DFT results

Measurements on Si3N4 (P63/m) find a highest zone-centre phonon of 1045 cm⁻¹ (beta, ceramic, 300 K, micro-Raman). At the r2SCAN level, β-Si3N4 (space group P63/m) (remark: without LO-TO splitting) shows a highest zone-center phonon of 1069 cm⁻¹.
According to HSE06, tetragonal ordered In0.5Al0.5Zn (space group P4/mmm) (remark: doubtful: it includes the strain energy of another functional's geometry) has a formation energy of 0.1 eV per atom.
At the r2SCAN level, Y6AlGaSe4 (space group C2/m) shows a density of states within about 0.4 eV of the Fermi level of 0.243 states/eV per atom, a highest zone-centre vibration of the computed cell of 305.3 cm⁻¹ and an energy of mixing from Y3GaSe2 and Y3AlSe2 in the Immm structure of 1.664 meV/atom.
At the PET-OMat-S (machine-learned potential) level, tetragonal Ba2Sr2In3GaAl4 (space group I4mm) shows a volume of 30 Å³ per atom.
At the PBEsol level, trigonal GaAu2Cu9 (space group P-3m1) shows a volume of 13 Å³ per atom.
At the HSE06 level, orthorhombic Mg4Sc4ZnCu (space group Cmmm) shows a bulk modulus of 56 GPa.
According to PET-OMat-S (machine-learned potential), tetragonal PdPt5Cu2 (space group I4/mmm) has a shear modulus (Hill average) of 60.93 GPa, a Young's modulus (Hill average) of 166.2 GPa, a highest zone-centre vibration of the computed cell of 215.6 cm⁻¹, an energy of mixing from Pt3Cu and Pd3Cu in the P4/mmm structure of -16.16 meV/atom, a Poisson's ratio (Hill average) of 0.363 and a longitudinal speed of sound in a polycrystal of 4.071 km/s.
At the HSE06 level, monoclinic BaNb2O6 (space group C2/m) (uniaxial strain ε = -1.6% along [001]) shows a longest distance from O to its first shell of neighbours of 2.182 Å and a mean transverse strain of 0.282 %.
According to AFQMC, rhombohedral Li4CdN2 (space group R-3m) has a cohesive energy of 2.821 eV/atom.
According to PET-OMat-S (machine-learned potential), B19 WIr (space group Pmma) (+1.5% biaxial strain in the (100) plane) has an energy relative to the unstrained cell of 12.16 meV/atom and a mean in-plane stress, positive in tension of 8.275 GPa.
At the r2SCAN level, rhombohedral ordered Cd0.25Hg0.75Te (space group R3m) (1 GPa) shows a lowest optical phonon at the zone centre (negative if imaginary) of 16.73 cm⁻¹.
According to HISS+SOC, orthorhombic LuRu2GeSi (space group Fmm2) has a volume of 16 Å³ per atom.